Calculated properties

PBEsol run on rhombohedral ZrBaN₂ (R-3m, #166), biaxially strained by -0.8% in the (10-10) plane finished: V/N = 15.4 Å³ per atom
AM05 run on monoclinic VNb₂ZrN₄ (P2/m, #10), ISPIN = 1 finished: DOS near E_F (about ±0.4 eV) = 0.591 states/eV per atom
PBEsol run on trigonal Sn₃Cu₃Pd₄Ni₂ (P3m1, #156), at a pressure of 2 GPa finished: DOS near E_F (about ±0.4 eV) = 0.474 states/eV per atom
r2SCAN run on UAsTe (P4/nmm), +3% biaxial strain in the (001) plane finished: magnetic moment = 0.85 μB per atom [measured: unstrained UAsTe (I4/mmm): saturation moment per atom = 0.43 μB (magnetization)]
vdW-DF2 run on orthorhombic TlCs₂Br₃ (Immm, #71) finished: Debye characteristic temperature from elastic data = 115.2 K
r2SCAN run on Ge6SSeTe4 (P-3m1) finished: lattice parameter a = 4.120 Å, c-axis lattice parameter = 20.11 Å, crystal density = 5.937 g/cc, avg. NN distance r_NN = 2.886 Å
PBEsol run on monoclinic CdTi₂I₄ (C2/m, #12) (remark: doubtful: it includes the strain energy of another functional's geometry) finished: E_f = -0.85 eV atom⁻¹
LDA run on cubic Cu₇Rh (Fm-3m, #225), biaxially strained by +2% in the (001) plane finished: DOS near E_F (about ±0.2 eV) = 0.435 states/eV per atom, energy difference ΔE with respect to the unstrained lattice = 3.746 meV atom⁻¹, direction-averaged in-plane stress σ_ip (positive for tension) = 2.580 GPa
PET-OMat-S (machine-learned potential) run on inverse Heusler GaFeTi₂, +2.4% axial strain in the [111] direction finished: V/N = 14.4 Å³ per atom
HSE06 run on orthorhombic Zn₂BeTe₃ (Cmc2₁, #36) finished: calculated lowest direct band-gap energy E_dir = 2.688 eV, median of the energy distribution of optical transitions = 5.573 eV
PET-OMat-S (machine-learned potential) run on monoclinic Zn₄SrBaO₆ (C2/m, #12) finished: minimum optical phonon frequency ω_min at the Γ point (imaginary modes negative) = -174.3 cm⁻¹
PBEsol run on In5AlN4Sb2 (P3m1) finished: V/N = 18.8 Å³ per atom